rhombohedral NaNdS2 in R-3m
functional: PET-OMat-S (machine-learned potential)
volume per atom: 24.8 A^3/atom

orthorhombic Co4HfZrSiGe3 in Amm2
functional: LDA
volume per atom: 13.6 A^3/atom

monoclinic SnCSi6 in Pm
functional: PBE
volume per atom: 18.8 A^3/atom

monoclinic GaAl3As2Sb2 in Pm
functional: SevenNet-0 (machine-learned potential)
volume per atom: 26.5 A^3/atom

hexagonal LaYH6O6 in P-6
functional: SevenNet-0 (machine-learned potential)
volume per atom: 9.7 A^3/atom

HfZrTi2O8 in Pm
functional: PBEsol
volume per atom: 18.4 A^3/atom

monoclinic BiSc2SbSe2Te4 in Pm
functional: PBE
volume per atom: 32.5 A^3/atom

orthorhombic NiGe in Pnma
functional: PBE
volume per atom: 13.7 A^3/atom
lab value: volume = 13.40 Å³/atom (diffraction)

monoclinic Mg2Hg2SeTe3 in Pm
functional: PET-OMAD-S (machine-learned potential)
volume per atom: 32.4 A^3/atom

monoclinic HfZrBr4Cl4 in P2
functional: PBE+D3(BJ)
volume per atom: 30.0 A^3/atom

rhombohedral YAgF4 in R-3m
functional: PBE
volume per atom: 15.2 A^3/atom

Si3GeC2 in Cm
functional: GFN1-xTB (tight binding)
remark: doubtful: it relaxed to a cell whose proportions differ from the given one's by over 8%
volume per atom: 14.6 A^3/atom

rhombohedral lithium bismuthate (LiBiO3) in R-3c
functional: PBE
volume per atom: 12.4 A^3/atom

Cd2PbO4 in I4/mmm
functional: PBE
volume per atom: 15.2 A^3/atom

monoclinic copper germanium selenide (Cu2GeSe3) in Cc
functional: r2SCAN
volume per atom: 21.5 A^3/atom
lab value: volume = 21.48 Å³/atom (293 K, diffraction)

SnSiGeN4 in Pm
functional: PBEsol
volume per atom: 12.9 A^3/atom

monoclinic Al5In3P4As2Sb2 in Cm
functional: PBEsol
volume per atom: 24.9 A^3/atom

monoclinic TiMo in C2/m
functional: EAM (force field)
volume per atom: 16.5 A^3/atom

trigonal GaAl2P3 in P3m1
functional: LDA
volume per atom: 19.9 A^3/atom

tetragonal Ba2BiNbO6 in I4/m
functional: PBEsol
volume per atom: 15.5 A^3/atom

monoclinic CuInF4 in C2/m
functional: PBE+U+D3(BJ)
remark: doubtful
volume per atom: 14.3 A^3/atom

monoclinic zinc metasilicate (ZnSiO3) in C2/m
functional: rigid-ion Morse (force field)
remark: doubtful: it relaxed to a cell whose proportions differ from the given one's by over 8%
volume per atom: 10.8 A^3/atom
lab value: ZnSiO3 (C2/c): volume = 11.05 Å³/atom (diffraction)

Ni2B in I4/mcm
functional: PBE
volume per atom: 8.8 A^3/atom
lab value: volume = 8.82 Å³/atom (diffraction)

cubic zinc indium sulfide in Fd-3m
functional: PBEsol+D3
volume per atom: 20.6 A^3/atom
lab value: volume = 21.21 Å³/atom (diffraction)

orthorhombic VTaNbC3 in Imm2
functional: PET-OMat-S (machine-learned potential)
volume per atom: 10.7 A^3/atom

antifluorite lithium selenide
functional: r2SCAN
volume per atom: 17.9 A^3/atom
lab value: volume = 18.05 Å³/atom (diffraction)

WSTe in R3m
functional: SevenNet-0+D3(BJ) (machine-learned potential)
volume per atom: 20.8 A^3/atom

CSi3 in R3m
functional: PBEsol
volume per atom: 14.2 A^3/atom

orthorhombic perovskite sodium tantalate in Pnma
functional: PBE
volume per atom: 12.1 A^3/atom
lab value: volume = 12.54 Å³/atom (diffraction)

cubic Cd4SnSiO8 in F-43m
functional: SevenNet-l3i5 (machine-learned potential)
volume per atom: 13.4 A^3/atom

cubic Sr2ZrTiO6 in Fm-3m
functional: PBEsol
volume per atom: 12.9 A^3/atom

silicon-III
functional: PET-MAD-S 1.6 (machine-learned potential)
volume per atom: 18.4 A^3/atom
lab value: volume = 18.26 Å³/atom (diffraction)